Simulation summary

[rVV10] trigonal Mo₃SSe₅ in P3m1: density = 6.368 g/cm³, mean distance to the nearest neighbour = 2.557 Å, lattice constant a = 3.337 Å, lattice constant c = 19.33 Å, mean distance from the Mo site to its 6 nearest neighbours = 2.566 Å
[r2SCAN meta-GGA] In2Ga2PSbAsN in Pm: density = 5.582 g/cm³, mean distance to the nearest neighbour = 2.300 Å, lattice constant a = 5.636 Å, lattice constant b = 4.047 Å, lattice constant c = 7.964 Å, β of the conventional cell = 90.45 °
[r2SCAN meta-GGA] tetragonal CdLaCuGa₂ in I-4m2: density = 7.379 g/cm³, mean distance to the nearest neighbour = 2.705 Å, lattice constant a = 4.364 Å, lattice constant c = 10.74 Å, mean distance from the Cd site to its 4 nearest neighbours = 2.616 Å
[r2SCAN meta-GGA] SrAuZn in Imma: density = 8.678 g/cm³, mean distance to the nearest neighbour = 2.970 Å, lattice constant a = 5.499 Å, lattice constant b = 6.042 Å, lattice constant c = 8.063 Å, mean distance from the Au site to its 12 nearest neighbours = 3.122 Å
[r2SCAN meta-GGA] hexagonal HfPd₂ in P6/mmm: density = 12.81 g/cm³, mean distance to the nearest neighbour = 2.695 Å, lattice constant a = 4.529 Å, lattice constant c = 2.855 Å, mean distance from the Pd site to its 3 nearest neighbours = 2.615 Å
[HSE06 hybrid DFT] chalcopyrite LiAlTe₂: density = 4.006 g/cm³, mean distance to the nearest neighbour = 2.659 Å, lattice constant a = 6.368 Å, lattice constant c = 11.82 Å, mean distance from Te to its 4 nearest neighbours = 2.695 Å [measured: a = 6.351, c = 11.691 Å]
[DFT (PBEsol)] orthorhombic MoCo₅ in Cmmm: density = 9.922 g/cm³, mean distance to the nearest neighbour = 2.450 Å, lattice constant a = 3.525 Å, lattice constant b = 10.54 Å, lattice constant c = 3.519 Å, mean distance from the Co site to its 12 nearest neighbours = 2.485 Å
[r2SCAN meta-GGA] tetragonal PdCu₂Al₃ in P4/mmm: density = 6.516 g/cm³, mean distance to the nearest neighbour = 2.580 Å, lattice constant a = 3.038 Å, lattice constant c = 8.684 Å, mean distance from the Cu site to its 8 nearest neighbours = 2.575 Å
[DFT (PBEsol)] cubic HfV₃C₄ in Pm-3m: density = 8.152 g/cm³, mean distance to the nearest neighbour = 2.130 Å, lattice constant a = 4.259 Å, mean distance from the Hf site to its 6 nearest neighbours = 2.130 Å
[HSE06 hybrid DFT] orthorhombic MgCd₂ZnTe₄ in Pmm2: density = 5.145 g/cm³, mean distance to the nearest neighbour = 2.743 Å, lattice constant a = 4.541 Å, lattice constant b = 9.111 Å, lattice constant c = 6.435 Å, mean distance from Cd to its 4 nearest neighbours = 2.833 Å
[r2SCAN meta-GGA] orthorhombic SbBPAs in Pmm2: density = 4.548 g/cm³, mean distance to the nearest neighbour = 2.125 Å, lattice constant a = 3.132 Å, lattice constant b = 3.539 Å, lattice constant c = 7.853 Å, mean distance from the Sb site to its 4 nearest neighbours = 2.832 Å
[r2SCAN meta-GGA] hexagonal ZrAuMg₄ in P6/mmm: density = 5.359 g/cm³, mean distance to the nearest neighbour = 2.845 Å, lattice constant a = 4.806 Å, lattice constant c = 5.970 Å, mean distance from the Mg site to its 3 nearest neighbours = 2.775 Å
[DFT (PBEsol)] monoclinic CuBOSe in Cc: density = 5.536 g/cm³, mean distance to the nearest neighbour = 1.824 Å, lattice constant a = 6.719 Å, lattice constant b = 8.482 Å, lattice constant c = 4.310 Å, β of the conventional cell = 124.2 °
[r2SCAN meta-GGA] monoclinic AlInGaBSb₂As₂ in Pm: density = 5.226 g/cm³, mean distance to the nearest neighbour = 2.388 Å, lattice constant a = 5.903 Å, lattice constant b = 4.077 Å, lattice constant c = 8.129 Å, β of the conventional cell = 90.07 °
[r2SCAN meta-GGA] trigonal AgCu₃In₂ in P3m1: density = 8.825 g/cm³, mean distance to the nearest neighbour = 2.647 Å, lattice constant a = 2.985 Å, lattice constant c = 12.88 Å, mean distance from the In site to its 12 nearest neighbours = 2.913 Å
[r2SCAN meta-GGA] MgRhPtAu in Pmmm: density = 13.95 g/cm³, mean distance to the nearest neighbour = 2.776 Å, lattice constant a = 3.900 Å, lattice constant b = 3.953 Å, lattice constant c = 4.009 Å, mean distance from the Mg site to its 12 nearest neighbours = 2.796 Å